Relaxed structures from a DFT study of Cd on In's site in InAs (F-43m)

They can include metastable forms, forms that only their symmetry keeps from distorting, and reference structures, such as a clean host or a free molecule. Many lattices were held, and may come from another functional.

A supercell with the defect (32 As, 1 Cd and 31 In atoms, charge -1), relaxed in r2SCAN:
64
Lattice="0 12.2627 0 -12.2627 0 0 0 0 12.2627" pbc="T T T"
In -6.132 -0.001 0.001
In -9.211 3.052 0.03
In -6.132 6.131 0.001
In -0.001 6.13 0.001
In -3.053 9.209 0.03
Cd 0 12.261 0.001
As -10.739 1.524 1.522
As -4.588 1.532 1.531
As -7.659 4.604 1.532
As -1.531 4.589 1.531
As -10.731 7.675 1.53
As -4.602 7.661 1.532
As -7.673 10.732 1.53
As -1.522 10.74 1.523
In -9.211 0.028 3.053
In -12.235 3.051 3.053
In -6.129 3.06 3.061
In -9.203 6.134 3.061
In -3.062 6.127 3.062
In -6.136 9.201 3.062
In -0.03 9.209 3.053
In -3.054 12.233 3.054
As -7.659 1.534 4.602
As -1.531 1.532 4.588
As -10.729 4.603 4.601
As -4.596 4.598 4.597
As -7.665 7.666 4.596
As -1.532 7.661 4.602
As -10.731 10.732 4.587
As -4.602 10.73 4.602
In -6.132 0 6.132
In -0.001 -0.001 6.132
In -9.203 3.06 6.135
In -3.062 3.06 6.129
In -6.132 6.131 6.132
In -0.001 6.13 6.132
In -9.203 9.202 6.129
In -3.061 9.201 6.135
As -10.731 1.532 7.673
As -4.602 1.534 7.66
As -7.665 4.598 7.665
As -1.532 4.604 7.66
As -10.729 7.66 7.659
As -4.596 7.666 7.665
As -7.659 10.731 7.659
As -1.53 10.732 7.674
In -3.053 0.028 9.211
In -6.135 3.06 9.203
In -0.03 3.052 9.211
In -9.203 6.127 9.203
In -3.061 6.134 9.203
In -12.234 9.209 9.21
In -6.129 9.202 9.203
In -9.211 12.233 9.21
As -7.673 1.532 10.731
As -1.522 1.524 10.739
As -10.731 4.589 10.731
As -4.602 4.603 10.729
As -7.659 7.661 10.729
As -1.53 7.675 10.731
As -10.738 10.74 10.738
As -4.587 10.732 10.731
In -3.054 3.052 12.235
In -9.211 9.209 12.234

A supercell with the defect (108 As, 1 Cd and 107 In atoms, charge -1), relaxed in r2SCAN:
216
Lattice="0 18.3941 0 -18.3941 0 0 0 0 18.3941" pbc="T T T"
In -12.276 0 0
In -6.117 0 0
Cd 0.001 0.001 -0.001
In -15.343 3.052 0.032
In -9.197 3.062 0
In -12.26 6.134 0.001
In -6.135 6.135 0
In 0 6.118 0
In -15.332 9.197 0
In -9.197 9.197 0.001
In -3.063 9.197 0
In -12.259 12.259 0
In -6.133 12.261 0.001
In 0 12.277 0
In -9.197 15.331 0
In -3.051 15.343 0.029
As -16.871 1.523 1.526
As -10.734 1.531 1.532
As -4.584 1.532 1.531
As -13.789 4.605 1.532
As -7.663 4.596 1.534
As -1.532 4.584 1.532
As -16.863 7.66 1.532
As -10.728 7.666 1.535
As -4.596 7.663 1.534
As -13.798 10.731 1.534
As -7.666 10.728 1.534
As -1.532 10.733 1.532
As -16.862 13.81 1.531
As -10.731 13.798 1.534
As -4.604 13.79 1.53
As -13.811 16.862 1.532
As -7.661 16.862 1.532
As -1.523 16.871 1.523
In -15.34 0.033 3.053
In -9.197 0 3.063
In -18.361 3.054 3.053
In -12.266 3.067 3.067
In -6.121 3.057 3.057
In -15.327 6.128 3.067
In -9.195 6.129 3.065
In -3.057 6.121 3.057
In -12.264 9.199 3.065
In -6.128 9.196 3.065
In 0 9.198 3.063
In -15.337 12.273 3.057
In -9.197 12.266 3.065
In -3.066 12.268 3.066
In -12.273 15.337 3.057
In -6.127 15.329 3.066
In -0.029 15.343 3.051
In -3.051 18.365 3.051
As -13.788 1.531 4.607
As -7.663 1.534 4.597
As -1.531 1.532 4.584
As -16.863 4.607 4.607
As -10.729 4.599 4.6
As -4.597 4.596 4.597
As -13.795 7.665 4.6
As -7.663 7.664 4.598
As -1.534 7.663 4.596
As -16.861 10.731 4.597
As -10.73 10.731 4.598
As -4.598 10.73 4.598
As -13.798 13.797 4.597
As -7.664 13.796 4.598
As -1.53 13.79 4.604
As -16.862 16.863 4.584
As -10.731 16.86 4.596
As -4.604 16.864 4.604
In -12.259 0 6.135
In -6.133 -0.001 6.133
In 0 0 6.117
In -15.327 3.067 6.128
In -9.196 3.065 6.129
In -3.057 3.057 6.121
In -12.263 6.131 6.132
In -6.128 6.129 6.128
In 0 6.135 6.135
In -15.329 9.199 6.129
In -9.196 9.197 6.13
In -3.065 9.197 6.128
In -12.265 12.266 6.128
In -6.13 12.264 6.13
In -0.001 12.261 6.133
In -15.337 15.337 6.121
In -9.198 15.329 6.128
In -3.066 15.329 6.126
As -16.863 1.532 7.661
As -10.728 1.534 7.667
As -4.596 1.534 7.663
As -13.795 4.599 7.666
As -7.664 4.599 7.664
As -1.534 4.596 7.663
As -16.86 7.667 7.667
As -10.729 7.665 7.665
As -4.598 7.664 7.663
As -13.795 10.73 7.664
As -7.664 10.73 7.664
As -1.534 10.728 7.666
As -16.86 13.797 7.663
As -10.73 13.796 7.663
As -4.598 13.796 7.664
As -13.798 16.86 7.663
As -7.666 16.86 7.666
As -1.532 16.863 7.661
In -15.332 0 9.197
In -9.197 -0.001 9.197
In -3.063 0 9.197
In -12.265 3.064 9.199
In -6.129 3.065 9.195
In 0 3.063 9.197
In -15.33 6.129 9.199
In -9.197 6.13 9.197
In -3.065 6.13 9.195
In -12.264 9.197 9.198
In -6.13 9.198 9.196
In -0.001 9.197 9.197
In -15.329 12.265 9.195
In -9.196 12.264 9.196
In -3.065 12.266 9.198
In -12.265 15.329 9.195
In -6.128 15.329 9.198
In 0 15.331 9.197
As -13.799 1.533 10.732
As -7.667 1.534 10.727
As -1.532 1.532 10.734
As -16.861 4.596 10.732
As -10.732 4.598 10.731
As -4.6 4.599 10.729
As -13.796 7.663 10.732
As -7.665 7.665 10.729
As -1.535 7.666 10.728
As -16.86 10.727 10.727
As -10.729 10.729 10.729
As -4.598 10.731 10.73
As -13.795 13.794 10.729
As -7.663 13.796 10.73
As -1.534 13.798 10.731
As -16.863 16.862 10.734
As -10.728 16.859 10.728
As -4.596 16.86 10.731
In -12.26 -0.001 12.26
In -6.135 0 12.259
In -0.001 0 12.276
In -15.338 3.056 12.274
In -9.199 3.064 12.265
In -3.067 3.067 12.266
In -12.267 6.127 12.267
In -6.132 6.131 12.263
In -0.001 6.134 12.26
In -15.33 9.195 12.265
In -9.197 9.197 12.264
In -3.065 9.199 12.265
In -12.263 12.262 12.263
In -6.128 12.266 12.265
In 0 12.259 12.259
In -15.327 15.327 12.266
In -9.195 15.329 12.265
In -3.057 15.337 12.273
As -16.864 1.53 13.811
As -10.732 1.533 13.798
As -4.607 1.531 13.788
As -13.799 4.595 13.8
As -7.666 4.599 13.795
As -1.532 4.605 13.789
As -16.861 7.662 13.799
As -10.732 7.662 13.796
As -4.6 7.665 13.795
As -13.795 10.728 13.795
As -7.664 10.73 13.796
As -1.534 10.731 13.798
As -16.863 13.787 13.788
As -10.729 13.794 13.795
As -4.597 13.797 13.798
As -13.789 16.862 13.789
As -7.663 16.86 13.798
As -1.532 16.862 13.811
In -9.197 0 15.332
In -3.053 0.033 15.34
In -12.273 3.056 15.338
In -6.128 3.067 15.327
In -0.032 3.052 15.343
In -15.338 6.121 15.338
In -9.199 6.129 15.33
In -3.067 6.128 15.327
In -12.265 9.195 15.33
In -6.129 9.199 15.329
In 0 9.197 15.332
In -15.327 12.266 15.327
In -9.195 12.265 15.329
In -3.057 12.273 15.337
In -18.361 15.341 15.34
In -12.266 15.327 15.327
In -6.12 15.337 15.337
In -15.342 18.362 15.343
As -13.811 1.53 16.864
As -7.661 1.531 16.863
As -1.526 1.523 16.871
As -16.864 4.583 16.864
As -10.732 4.596 16.861
As -4.607 4.607 16.863
As -13.798 7.662 16.861
As -7.667 7.667 16.86
As -1.532 7.66 16.863
As -16.863 10.733 16.863
As -10.727 10.727 16.86
As -4.597 10.731 16.861
As -13.788 13.787 16.863
As -7.662 13.798 16.86
As -1.531 13.81 16.862
As -16.871 16.868 16.871
As -10.734 16.862 16.863
As -4.584 16.863 16.862
In -3.053 3.054 18.361
In -15.34 15.341 18.361

A supercell with the defect (32 As, 1 Cd and 31 In atoms, charge -1), relaxed in HSE06 with r2SCAN's correction to the forces for the k-mesh:
64
Lattice="0 12.2189 0 -12.2189 0 0 0 0 12.2189" pbc="T T T"
In -6.11 -0.001 0
In -9.175 3.043 0.03
In -6.11 6.109 0
In -0.001 6.109 0
In -3.045 9.174 0.029
Cd -0.001 12.217 0.001
As -10.694 1.524 1.523
As -4.572 1.527 1.525
As -7.631 4.588 1.527
As -1.526 4.573 1.525
As -10.692 7.647 1.525
As -4.587 7.632 1.527
As -7.646 10.694 1.525
As -1.525 10.694 1.525
In -9.175 0.028 3.045
In -12.191 3.043 3.044
In -0.029 9.174 3.045
In -3.046 12.19 3.045
In -6.107 3.05 3.05
In -9.169 6.112 3.05
In -3.051 6.106 3.05
In -6.113 9.168 3.05
As -7.631 1.529 4.587
As -1.526 1.527 4.572
As -10.69 4.587 4.586
As -4.58 4.581 4.58
As -7.637 7.639 4.58
As -1.527 7.632 4.587
As -10.692 10.693 4.572
As -4.587 10.691 4.587
In -6.11 0 6.11
In -0.001 -0.001 6.11
In -9.17 3.049 6.113
In -3.05 3.05 6.107
In -6.11 6.109 6.11
In 0 6.108 6.11
In -9.169 9.169 6.107
In -3.05 9.168 6.113
As -10.692 1.527 7.645
As -4.586 1.529 7.631
As -7.637 4.582 7.637
As -1.527 4.587 7.632
As -10.69 7.632 7.631
As -4.58 7.639 7.637
As -7.631 10.692 7.631
As -1.525 10.693 7.645
In -3.044 0.028 9.176
In -6.114 3.049 9.169
In -0.029 3.042 9.177
In -9.17 6.105 9.17
In -3.05 6.112 9.169
In -12.19 9.174 9.175
In -6.107 9.169 9.169
In -9.176 12.19 9.176
As -7.646 1.527 10.692
As -1.523 1.524 10.695
As -10.692 4.573 10.693
As -4.586 4.588 10.69
As -7.631 7.632 10.69
As -1.525 7.647 10.692
As -10.694 10.695 10.694
As -4.572 10.693 10.692
In -3.045 3.044 12.191
In -9.175 9.174 12.191

A supercell with the defect (32 As, 1 Cd and 31 In atoms, charge -1), relaxed in PBEsol with r2SCAN's correction to the forces for the k-mesh:
64
Lattice="0 12.2452 0 -12.2452 0 0 0 0 12.2452" pbc="T T T"
In -6.12 -0.001 -0.001
Cd 0 0 -0.001
In -9.199 3.046 0.032
In -6.125 6.123 0.001
In 0.001 6.123 0
In -3.047 9.198 0.029
As -10.733 1.512 1.513
As -4.58 1.53 1.529
As -7.65 4.596 1.53
As -1.528 4.582 1.527
As -10.715 7.665 1.529
As -4.594 7.652 1.529
As -7.663 10.717 1.527
As -1.511 10.734 1.511
In -9.198 0.028 3.047
In -12.217 3.047 3.047
In -0.029 9.198 3.047
In -3.047 12.216 3.048
In -6.12 3.056 3.057
In -9.189 6.125 3.058
In -3.057 6.119 3.055
In -6.127 9.189 3.056
As -7.651 1.532 4.594
As -1.528 1.529 4.581
As -10.716 4.596 4.595
As -4.589 4.591 4.589
As -7.653 7.655 4.59
As -1.53 7.652 4.593
As -10.714 10.716 4.58
As -4.595 10.717 4.594
In -12.244 0 6.122
In -6.124 0.001 6.123
In -9.192 3.056 6.128
In -3.057 3.055 6.121
In -6.122 6.121 6.123
In -0.003 6.123 6.123
In -9.189 9.188 6.12
In -3.057 9.19 6.126
As -10.714 7.65 7.649
As -7.65 10.716 7.65
As -10.716 1.529 7.666
As -4.595 1.531 7.65
As -7.654 4.591 7.654
As -1.53 4.595 7.65
As -4.589 7.655 7.654
As -1.527 10.717 7.662
In -3.047 0.028 9.197
In -0.031 3.045 9.2
In -6.128 3.055 9.191
In -9.191 6.117 9.19
In -3.057 6.125 9.19
In -12.216 9.197 9.197
In -6.12 9.188 9.189
In -9.199 12.214 9.2
As -7.665 1.528 10.717
As -1.513 1.512 10.733
As -10.716 4.58 10.717
As -4.596 4.596 10.715
As -7.651 7.651 10.713
As -1.528 7.664 10.715
As -10.733 10.732 10.733
As -4.579 10.716 10.714
In -3.048 3.048 12.216
In -9.198 9.197 12.217
